Simulation summary

crystal; symmetry; system; method; remark; result; experiment
Al6NiTi; C2/m; -; MACE-MPA-0 (machine-learned potential); doubtful: it relaxed to a cell whose proportions differ from the given one's by over 8%; mean atomic volume 15 Å3/atom; -
Sc3IrZn2; I4/mmm; +2% biaxial strain in the (001) plane, other dimensions held; BEEF-vdW; -; DOS near E_F (about ±0.4 eV) 0.638 states/eV per atom; -
In5Al3N4As4; R3m; -; WC; -; DOS near E_F (about ±0.4 eV) 0.076 states/eV per atom; -
Ru3GaGe2; P6/mmm; P6/mmm order with 60% unlike pairs; HSEsol; -; theoretical energy band gap 0.0 eV; -
AlB2Mn2 MAB phase; -; -2.4% (100) biaxial strain; HISS; -; "DOS near E_F (about ±0.2 eV) 0.178 states/eV per atom; degree of spin polarisation around E_F -15.69 %; maximum atom-resolved spin moment 0.837 Bohr magnetons"; unstrained AlB2Mn2 (Cmmm): ordered moment 0.71 μB (for Mn, at 1.6 K, by neutron diffraction)
Cd3SSe4Zn2; Imm2; -; DFT-PBEsol; -; lowest zone-center optical phonon frequency (negative if imaginary) 35.36 1/cm; -
V2MoO6; P-31m; +1.2% biaxial strain in the (0001) plane; CHGNet 0.3.0 (machine-learned potential); -; "elastic strain energy 1.791 meV/atom; mean in-plane stress (negative in compression) 2.166 GPa"; -
Ba4Bi3LiO12; Im-3m; -1% uniaxial deformation along [111]; DFT-HSE06; doubtful: two programs disagree under PBEsol; theoretical energy band gap 2.1 eV; -
As2GeS2Te2; Pmm2; at p = 0.5 GPa; DFT-PBEsol; -; mean atomic volume 24 Å3/atom; -
SeZn; -; -; DFT (LDA); -; mean atomic volume 22 Å3/atom; volume 22.76 Å³/atom (diffraction)
Ge4Si7Sn; Cm; -1% (010) biaxial strain; PET-OMat-S (machine-learned potential); -; "elastic strain energy 2.318 meV/atom; mean in-plane stress (negative in compression) -1.647 GPa"; -
Au5Mo; P-62m; +2% (0001) biaxial strain; DFT-PBEsol; -; "DOS near E_F (about ±0.2 eV) 0.637 states/eV per atom; degree of spin polarisation around E_F 15.60 %; maximum atom-resolved spin moment 0.543 Bohr magnetons; elastic strain energy 13.00 meV/atom; mean in-plane stress (negative in compression) 5.494 GPa"; -
AsBi2Li4PSr4; P-6m2; -; DFT-r2SCAN; -; "ρ_calc 4.761 g cm⁻³; mean distance to the closest neighbouring atom 2.905 angstrom; a-axis lattice constant 4.656 angstrom; c-axis length 16.76 angstrom; mean bond length between the Li site and its 3 nearest neighbours 2.688 angstrom"; -
Ta3CoAu2Zn6; Cmmm; -; DFT-PBEsol; not the ground state; theoretical energy band gap 0.0 eV; -
BePb2SnTe4; P2/m; -; DFT-r2SCAN; -; DOS near E_F (about ±0.2 eV) 0.060 states/eV per atom; -
AlO8Ta2Y; P2; -; DFT-PBEsol; -; CBM effective mass 1.99 m_0; -
Au2La3Si4; C2/m; -; DFT-HSE06; -; mean atomic volume 23 Å3/atom; -
K3OsS4; I4/mmm; -; TASK; -; net magnetization 0.1 Bohr magnetons per atom; -
SnTe3; P4/nmm; initialized in the P4/nmm phase; DFT-r2SCAN; -; theoretical energy band gap 0.0 eV; -
Ca3Cu2Hg2P4; P-3m1; -; BEEF-vdW; -; lowest zone-center optical phonon frequency (negative if imaginary) 35.66 1/cm; -
RhSn2; Cmce; -2% uniaxial deformation along [100]; DFT-HSE06; -; theoretical energy band gap 0.0 eV; unstrained RhSn2 (C16, I4/mcm): band gap 0 eV (a metal, no gap)
Ca4O10V3; I4/mmm; -; DFT-r2SCAN; -; net magnetization 0.2 Bohr magnetons per atom; -
BiGeSe; C2/m; -; HSE06+D3(BJ); -; theoretical energy band gap 0.2 eV; -
In6SSe5; P3m1; -; rev-vdW-DF2; -; "modulus of rigidity (Hill average) 14.41 GPa; E_Hill 36.57 GPa; c11 63.15 GPa; c12 20.39 GPa; c13 13.18 GPa"; -